DFT results

DFT-PBEsol predicts that WRh4 (I4/mmm) has a bulk modulus of 292 GPa.
DFT-PBEsol gives BaSc2O2 (I4/mmm) an energy of formation of -2.29 eV per atom.
DFT-HSE06 gives cadmium cyanamide (I-42d) (-0.75% equibiaxial strain in (100)) a lowest optical phonon at the zone centre (negative if imaginary) of 32.27 cm⁻¹.
PET-OMat-S (machine-learned potential) gives GdZn2Al2 (I4/mmm) a shear modulus (Hill average) of 49.54 GPa, a Young's modulus (Hill average) of 122.2 GPa, an elastic constant C11 of 126.5 GPa, an elastic constant C12 of 40.00 GPa, an elastic constant C13 of 56.71 GPa and an elastic constant C33 of 128.0 GPa.
DFT-r2SCAN predicts that CsK2BiF6 (R3) has a highest zone-centre vibration of the computed cell of 437.6 cm⁻¹.
Stillinger-Weber (force field) gives ordered Cd0.6Hg0.4S (R3m) (-3% [0001] uniaxial strain) a lowest optical phonon at the zone centre (negative if imaginary) of 40.82 cm⁻¹.
PET-OMAD-S (machine-learned potential) gives YCu2Ge2 (I4/mmm) a volume of 16.3 Å³ per atom.
rSCAN predicts that BaAuAs (P-6m2) has a density of states within about 0.2 eV of the Fermi level of 0.100 states/eV per atom.
DFT-HSE06 predicts that tantalum phosphide (I41md) (-0.8% equibiaxial strain in (001)) has an energy relative to the unstrained cell of 2.953 meV/atom and a mean in-plane stress, positive in tension of -3.798 GPa.
DFT-HSE06 predicts that V3MoSi2 (Fmm2) has a volume of 13.3 Å³ per atom.
DD-r2SCANH gives SrAg2Se2 (P-3m1) a calculated band gap of 1.79 eV.
DFT-r2SCAN gives ordered CaZn0.25Cd0.75Si (Imm2) an energy of formation of -0.42 eV per atom.
PBEsol+DMFT gives manganese dioxide (Pnnm) (at a pressure of 4.5 GPa) a largest lasting moment of a d shell in the paramagnet of 2.894 μB and a largest instantaneous moment of a d shell of 3.101 μB.
SevenNet-0 (machine-learned potential) predicts that HfZrMoPd (P4mm) (remark: doubtful: it relaxed to a cell whose proportions differ from the given one's by over 8%) has an elastic constant C44 of 21.40 GPa, a Poisson's ratio (Hill average) of 0.435, a longitudinal speed of sound in a polycrystal of 4.318 km/s, a transverse speed of sound in a polycrystal of 1.466 km/s and an elastic Debye temperature of 187.1 K.
HISS predicts that CaWO4 (I41/a) has a volume of 12.9 Å³ per atom. Measurements on it find a volume of 13.04 Å³/atom (298 K, diffraction).
DFT (LDA) predicts that In2SiSTe2 (P3m1) (remark: doubtful: it relaxed to a cell whose proportions differ from the given one's by over 8%) has an energy of formation of -0.19 eV per atom.